First-principles data

## HfS2, sheet
GGA-PBEsol results
electron affinity: 5.2 eV

## rocksalt magnesium telluride(110) surface, slab thickness = 4.2 Å
PBE0@PBE results
electron affinity: 2.9 eV

## indium(III) phosphide (InP), (110)-oriented surface, slab thickness = 16.9 Å
GGA-PBEsol results
electron affinity: 4.4 eV
measured: electron affinity = 4.4 eV ((110) face, derived from the photoelectric threshold)

## Na2MgCl4(100) surface (#55), slab thickness = 13.7 Å
PBEsol+D3 results
electron affinity: 2.4 eV

## YNbO4 (P2/c), (001) surface, 13.1 Å film
HSE results
electron affinity: 3.3 eV

## vanadium(III) oxide bromide (VOBr) (#59), sheet, 1-layer
r²SCAN+rVV10 results
electron affinity: 5.2 eV

## Hg2MgS2Se(100) surface (#119), slab thickness = 8.4 Å
HSE03 results
electron affinity: 4.3 eV

## zincblende beryllium sulphide(110) surface (#216), slab thickness = 5.2 Å
WC results
electron affinity: 2.4 eV

## tetragonal tungstic oxide(100) surface (#130), slab thickness = 13.4 Å
GGA-PBE results
electron affinity: 7.6 eV
measured: WO3 (P21/c): electron affinity = 6.4 eV

## caesium hexachlorogermanate (Cs2GeCl6) (#225), (111)-oriented surface, slab thickness = 11.4 Å
LDA results
electron affinity: 4.6 eV

## B2CSe, sheet
revTPSS results
remark: doubtful
electron affinity: 3.3 eV

## KLaTi2O6 (I-42m), (100) surface, 8.2 Å film
GGA-PBE results
electron affinity: 3.7 eV

## ordered Sb2Se1.5Te1.5(010) surface (#12), slab thickness = 8.3 Å
r²SCAN results
electron affinity: 4.0 eV

## PbSiC2(11-20) surface (#156), slab thickness = 6.8 Å
GGA-PBE results
electron affinity: 4.5 eV

## indium(II) telluride (InTe), sheet
LDA results
electron affinity: 4.0 eV

## InGaO3(0001) surface (#148), slab thickness = 9.4 Å
HSE06@PBE results
electron affinity: 4.2 eV

## ordered Ga0.5Al0.5P(11-20) surface (#156), slab thickness = 5.8 Å
PW91 results
electron affinity: 4.5 eV

## B4 magnesium selenide(11-20) surface, slab thickness = 10.6 Å
PBE+D3(BJ) results
electron affinity: 3.3 eV

## rhombohedral germanium monoselenide, sheet, 2-layer slab
GGA-PBE results
remark: doubtful
electron affinity: 3.5 eV
measured: GeSe (Pnma): electron affinity = 4.27 eV (ionisation energy less the band gap)

## Cd2ZnS2Se(100) surface (#119), slab thickness = 8.1 Å
TPSS results
electron affinity: 4.0 eV

## Sn5ZnO6 (#25), sheet, 2-layer slab
LDA results
remark: doubtful
electron affinity: 3.3 eV

## Rb2CaH4, (001) film, approximately 15 Å thick, with Br on the outermost H sites
HSE results
electron affinity: 1.8 eV

## beta-hafnium nitride bromide, sheet, 2-layer slab
PBE+D3(BJ) results
electron affinity: 4.2 eV

## Mg6SiGe2(001) surface (#71), slab thickness = 20.2 Å
GGA-PBE results
electron affinity: 3.3 eV

## GeSiN2O(001) surface (#4), slab thickness = 14.4 Å
GGA-PBEsol results
electron affinity: 3.8 eV

## ZrSSe (#186), sheet, 1-layer
r²SCAN results
remark: doubtful
electron affinity: 5.6 eV

## BiSbS2I2 (#26), sheet, 1-layer
PBEsol+D3(BJ) results
electron affinity: 4.5 eV

## ordered In0.75Ga0.25S, sheet
RPBE results
remark: doubtful
electron affinity: 4.3 eV

## ilmenite cadmium titanium oxide(10-11) surface, slab thickness = 4.3 Å
GGA-PBEsol results
electron affinity: 3.6 eV

## MgZnSe2 (P3m1), (11-20) surface, 6.2 Å film
PBE0@PBE results
electron affinity: 2.8 eV

## Ca3SSe2(11-20) surface (#187), slab thickness = 8.2 Å
revPBE+D3(BJ) results
electron affinity: 2.3 eV

## SrMgO2(001) surface (#62), slab thickness = 10.8 Å
PBE+D3(BJ) results
electron affinity: 2.7 eV